First-principles data

Compound, Symmetry, Case, Theory, Remark, Result, observed
Cu8In4Al4PTe15, P1, -, DFT (r2SCAN), -, density 5.56 g/cm³; energy above competing phases 23 meV/atom; cohesive energy 3.27 eV/atom; states at Fermi level 0.25 per eV per atom, -
γ-WO3, -, -, DFT (r2SCAN), -, volume 13 Å³/atom, volume 13.24 Å³/atom (diffraction)
PbSb2O6-type CaSb2O6, P-31m, (0001) surface, DFT (r2SCAN), may be polar, surface energy 2.2 J/m2, -
CaRhIn, Pnma, -, r²SCAN+rVV10, -, formation energy -0.6 eV/atom, -
Bi2CoO6, P321, -, DFT (r2SCAN), the magnetic order is undecided, largest atomic moment 0.09 μB; magnetisation 0.02 T; size of the spin polarisation at Fermi level 12 %; lead of parallel spins over the best other order 1 meV per magnetic atom, -
SmBi3O6, P21/c, -, DFT (r2SCAN), 4f moments left out, net magnetic moment 0.0 μB/atom, -
Sc2AsS, R-3m, hydrogen at an interstitial site, DFT (r2SCAN), -, binding energy of one added H atom -0.82 eV; volume that one added H atom takes up 4.0 Å³; change of the cell's net moment with one H atom added 0.00 μB, -
ordered Hf0.875Zr0.125O2, P-1, -, DFT (r2SCAN), -, formation energy -3.8 eV/atom, -
HfVAs(110) surface, I4/mmm, -, DFT (r2SCAN), -, work function 3.7 eV, -
CrSbF10, P21/c, -, r²SCAN+U, -, bulk modulus 9 GPa, -
Cu2SiTe3(001) surface, Cc, -, r²SCAN+rVV10, may be polar, surface energy 0.5 J/m2, -
CaAu2, Imma, compare: elements, DFT (PBEsol), -, volume in PBEsol 21.75 Å³ per atom; formation energy in PBEsol -0.679 eV per atom, volume 21.88 Å³/atom (diffraction)